compound	space group	case	functional	result	measured
Ga2O3	C2/m	-	a learned potential, quasi-harmonic to first order, on a structure that the potential relaxed and DFT didn't	direction-averaged linear CTE at 300 K (MLIP) 4.7 ppm/K; mean linear thermal expansion coefficient from 300 to 1000 K predicted by a machine-learning potential 6.1 ppm/K; MLIP-predicted mode-averaged Gruneisen parameter at T = 300 K 0.91; thermal pressure coefficient at 300 K from a machine-learning potential 2.59 MPa/K	Ga2O3 (α (corundum), R-3c): linear thermal expansion coefficient 11 10⁻⁶/K (powder, along c)
Tb7NiI12	R-3, no. 148	(11-20) surface	DFT-r2SCAN	surface energy 0.12 J m⁻²	-
CdGa4Sb4Se	Cm	-	DFT-r2SCAN	formation enthalpy -0.32 eV per atom	-
Sc2Ti2O7	C2/m	-	DFT-r2SCAN	largest principal value of the lattice thermal conductivity tensor at 300 K calculated with the r²SCAN functional 7.76 W/m·K	-
A15 Mo3Si	Pm-3n, no. 223	(310) surface	DFT-r2SCAN	electron work function 4.35 eV	-
TmB2C2	P4/mbm	-	DFT-r2SCAN	formation enthalpy -0.53 eV per atom	-
Cu2Al	P63/mmc	(10-12) surface	DFT-r2SCAN	electron work function 4.70 eV	-
zincospiroffite (Zn2Te3O8)	-	-	DFT-HSE06	calculated smallest direct band-gap energy E_g,dir 4.83 eV; calculated SOC-corrected band gap 4.80 eV; ρ_calc 5.41 g cm⁻³; E_compound − E_competing phases -11 meV per atom	band gap 3.75 eV (single crystal, optical absorption)